Simulation summary

Zr6NO in R32 was studied in r²SCAN, where its density of states within about 0.4 eV of the Fermi level equals 0.655 states/eV per atom. Within r²SCAN, an atomically thin sheet of Ge3S2I2 in C2/m (1L) is found to have an electron affinity of 4.04 eV. Within r2SCAN-L, an As_Ge center in Ti5Ge2Bi in Fmmm (on 1 of 8 sublattice sites) is found to have a density of states within about 0.4 eV of the Fermi level of 0.994 states/eV per atom. Within optB88-vdW, Sc5AuCu4 intermetallic in P4/mmm is found to have a density of states within about 0.2 eV of the Fermi level of 0.738 states/eV per atom. A Sn_Al center (next to 7 Ag and 5 Al) in Ag5Al7 intermetallic in Cmmm (7.14% Sn-doped) was studied in MS1, where its density of states within about 0.4 eV of the Fermi level equals 0.305 states/eV per atom. Experiment gives ZnTe (F-43m) an ionisation energy of 5.79 eV. The (010) face of ZnTe (zinc telluride) in Pmmn (film 6.6 angstroms in thickness) was studied in PBEsol+D3(BJ), where its ionization energy equals 5.32 eV. Within PET-OMat-S+D3(BJ) (machine-learned potential), a Br_S center (site 2 of 6) in KP2BiS6 in P21 (on 1 of 24 sublattice sites) (remark: doubtful: it relaxed to a cell whose proportions differ from the given one's by over 8%) is found to have a substitution energy of 0.00 eV. Cu2GeSe3 in P31m was studied in r²SCAN, where its lattice constant a equals 6.829 Å and its lattice constant c equals 6.478 Å. The (100) face of orthorhombic LaYO3 (film 12.1 angstroms in thickness) was studied in HISS, where its ionization energy equals 6.58 eV. A neutral N vacancy (site 1 of 2) in Nb8CN3 in P-3m1 (48-atom cell, from the pure elements) was studied in PBEsol, where its defect formation energy equals 3.62 eV. Within HSE06, the (001) face of HfVO4 (hafnium vanadium oxide) in Pmmm (film 10.0 angstroms in thickness) (remark: doubtful) is found to have an electron affinity of 7.38 eV. MgCdS2 in P-4m2 was studied in r²SCAN, where its volume equals 24.0 Å³/atom. Within TPSS, RuRh2Al3 intermetallic in P4/mmm is found to have a density of states within about 0.4 eV of the Fermi level of 0.297 states/eV per atom. A Mo_Co center in HfCoSi (hafnium cobalt silicide) in Pnma (on 1 of 8 sublattice sites) was studied in PBEsol, where its substitution energy equals 1.54 eV. A neutral V_S center (site 3 of 4) in TaNb2MoS8 (tantalum niobium molybdenum sulfide) in Pmm2 (supercell size: 24 atoms) was studied in r2SCAN+D3(BJ) (remark: doubtful: the average over energy may be far from the value at the Fermi level itself, and can even change the other way), where its density of states within about 0.4 eV of the Fermi level equals 0.485 states/eV per atom. In experiments on Co2Al5 (P63/mmc), the formation enthalpy is -0.434 eV/atom (298 K). Within LDA, Co2Al5 intermetallic in P63/mmc (remark: doubtful: it includes the strain energy of another functional's geometry) is found to have an energy of formation of -0.49 eV/atom. Within AM05, As substituting for N in Y2NO in R-3m (1 in 7) is found to have a density of states within about 0.4 eV of the Fermi level of 0.263 states/eV per atom. The (110) face of B19 WIr (film 5.9 angstroms in thickness) was studied in r²SCAN, where its surface energy equals 3.52 J/m2. Within r²SCAN, a neutral V_Ga center (site 2 of 7) in Ga7As6Sb in Cm (supercell size: 42 atoms) is found to have a mean outward shift of the defect site's first shell of neighbours of -0.195 Å and a largest shift of a host atom of 0.263 Å. Sc4Ti2Zn7 in R3m was studied in r²SCAN, where its density of states within about 0.4 eV of the Fermi level equals 0.818 states/eV per atom, its spin polarisation near the Fermi level equals -7.64 % and its largest spin moment on one atom equals 1.593 μB. In the lab, undoped Mg3N2 (Ia-3) shows a band gap of 2.8 eV. A F_N center (site 1 of 2) in anti-bixbyite Mg3N2 (on 1 of 16 sublattice sites) was studied in MS2, where its computed widest gap near the Fermi level equals 1.054 eV and its computed gap between filled and empty levels equals 1.054 eV. A neutral V_Ag center in SrPd4Ag intermetallic in F-43m (supercell size: 24 atoms) was studied in SCAN, where its density of states within about 0.4 eV of the Fermi level equals 0.585 states/eV per atom. CoNi2Cu intermetallic in I4/mmm was studied in PBEsol, where its net moment equals 0.69 μB/atom. Ti4PdZn in P4/mmm was studied in r2SCAN+D3(BJ), where its volume equals 15.6 Å³/atom. Within HSE06+D3, an atomically thin sheet of GeSSe in Pmm2 (3 monolayers) is found to have a computed smallest direct gap of 0.801 eV. Within PBEsol+D3(BJ), the (110) face of NaLiZnSe2 (sodium lithium zinc selenide) in C2/m (film 7.6 angstroms in thickness) (remark: doubtful: it includes the strain energy of another functional's geometry) is found to have a surface energy of 0.77 J/m2. Within PBEsol, an Ag_Cu center in SrCu2B2O6 in I4/mcm (on 1 of 8 sublattice sites) (remark: not the ground state) is found to have a net spin moment of the cell of 6 μB and a largest spin moment on one atom of 0.605 μB. Within PBEsol, the (110) face of PdAg2F5 (palladium silver fluoride) in C2/c (film 9.6 angstroms in thickness) is found to have an ionization energy of 5.58 eV. The (110) face of Ba5Ga2Bi5 intermetallic in C2/m (film 13.4 angstroms in thickness) was studied in HISS, where its work function equals 3.14 eV. Lu substituting for Ti in Ti3Sn in Pm-3m (1 in 24) was studied in r2SCAN+SOC, where its density of states within about 0.4 eV of the Fermi level equals 1.318 states/eV per atom. Within vdW-DF-C09, an atomically thin sheet of CaOCl in C2/m (2 monolayers) is found to have an electron affinity of 4.76 eV. Hf3TiN (hafnium titanium nitride) in Pm-3m was studied in PBEsol, where its volume equals 17.1 Å³/atom.